Computed values

With r2SCANh, we obtain for GaAlO3 (space group Pna21) a computed band gap of 5.17 eV. In the lab, GaAlO3 (alloy, R-3c) shows a band gap of 6.45 eV (film, XPS energy-loss onset).